With r²SCAN, we obtain for YBeSi [I41md] a net spin moment of 0.00 Bohr magnetons per atom.
With HSE06, we obtain for Ag2Ba3Dy2O5Te2 [Cmcm] (remark: 4f levels left out) a calculated smallest direct band-gap energy E_g,dir of 2.64 eV.
With the bands' velocities (r2SCAN, with PBEsol's spin-orbit correction), we obtain for Hf4ZrAl3C7 [P3m1] a plasma energy ħω_p calculated with r2SCAN, including any SOC shift of 2.87 eV.
With r²SCAN, we obtain for protoenstatite (MgO3Si) a high-frequency dielectric constant of 2.68, a lowest optic-mode frequency ω_opt,min of 78 cm-1, a highest zone-centre vibrational frequency including the LO shift of 1158 cm-1 and a dielectric factor 1/ε∞ − 1/ε0 in the Fröhlich coupling of 0.222. Experimentally, MgO3Si (Pbca) has an electronic permittivity of 2.69 (along b, 60 K, polarised infrared reflectance).